DFT results

When a two-dimensional crystal of BiSbTe3 (biaxial in-plane strain ε = -1.5%) is calculated with PBEsol, the avg. NN distance rNN is 3.020 angstrom, the out-of-plane distance between the outermost atoms is 7.539 angstrom, the shortest bond length from Bi to its first coordination sphere is 3.019 angstrom and the longest Bi–neighbour distance in the first coordination sphere is 3.210 angstrom.
When rhombohedral Nd2AlGaO6 (neodymium aluminum gallium oxide) (R-3) (ε_biax = +3% in the (0001) plane, all other strains zero) is calculated with PBEsol, the theoretical band-gap energy is 0.39 eV.
Experimentally, unstrained NiGe (Pnma) has a volume of 13.40 Å³/atom (diffraction). When orthorhombic NiGe (Pnma) (biaxially strained by +1.6% in the (001) plane) is calculated with PET-OMAD-S (machine-learned potential), the atomic volume is 13.3 Å3/atom.
We ran PBE on monoclinic Sc3Y2Al3N8 (scandium yttrium aluminum nitride) (Cm) (ε_biax = -2.4% in the (010) plane, all other strains zero) and found that its theoretical band-gap energy is 0.82 eV.